HISS predicts that tetragonal HfPd6Zn (space group P4/mmm) (+0.75% (001) biaxial strain) has a calculated energy gap of 0.00 eV. HSEsol predicts that orthorhombic Hf3C (space group Immm) (cell parameters taken from Ti3C) has a DOS within ~0.2 eV of EF of 0.619 states/eV per atom and an average vF of 3.888 10⁵ m/s. HSE06 gives tetragonal YPd3Ga4 (space group P4/mmm) a calculated energy gap of 0.00 eV. PBEsol gives cubic CoZn (space group Pm-3m) a volume per atom of 11.3 A^3/atom. SevenNet-l3i5 (machine-learned potential) gives LaRu2B2 (space group Fddd) a K0 of 169 GPa. HSE06 gives tetragonal CaPdCuGe2 (space group I-4m2) a calculated energy gap of 0.00 eV. PET-OMAD-S (machine-learned potential) gives trigonal LaSc2Al3N6 (space group P3m1) a K0 of 198 GPa. HISS predicts that Cu2In (space group Cmcm) (at 8 GPa) has a volume per atom of 14.0 A^3/atom. r2SCAN gives orthorhombic BaSr3ZnCd (space group Amm2) an avg. distance from Sr to its 9 NNs of 3.772 Å. r2SCAN predicts that tetragonal InAlP2 (space group P-4m2) has a calculated direct gap Eg,dir of 1.767 eV. In experiments on Al0.5In0.5P (alloy, F-43m), the smallest direct gap is 2.69 eV (film, 5 K). B3PW91 predicts that tetragonal BSi2As (space group I-42d) (+0.75% (001) biaxial strain) has a volume per atom of 16.4 A^3/atom. rev-vdW-DF2 gives 1T-hafnium(IV) sulfide (space group P-3m1) (uniaxial strain ε = -3% along [11-20]) a lowest zone-center optical phonon frequency (negative if imaginary) of 146.3 cm-1, an average lattice thermal conductivity at 300 K of 13.01 W m⁻¹ K⁻¹, a phonon thermal conductivity κph in the plane normal to c at 300 K of 17.94 W m⁻¹ K⁻¹, a c-axis κ_lat at 300 K of 3.133 W m⁻¹ K⁻¹ and an orientation-averaged phonon thermal conductivity at 300 K for isotopically pure material of 13.10 W m⁻¹ K⁻¹. LDA predicts that tetragonal YCuIn5 (space group P4/mmm) has a volume per atom of 21.8 A^3/atom. HSE12s predicts that orthorhombic CoAl2 (space group Cmcm) has a volume per atom of 12.5 A^3/atom. PBEsol gives wolframite-type magnesium wolframate (-0.8% (001) biaxial strain) a static εr of 13.8. Measurements on unstrained MgWO4 (P2/c) find a static permittivity of 18 (298 K, eps22 component, 5-500 kHz). PET-OMat-S (machine-learned potential) predicts that In2SnS (space group I-42d) has an elastic modulus C44 of 20.38 GPa, a VRH Poisson's ratio of 0.318, a longitudinal sound speed in the polycrystalline material of 3.343 km/s, a speed of sound (shear waves, polycrystal) of 1.727 km/s and a θD^el of 180.8 K.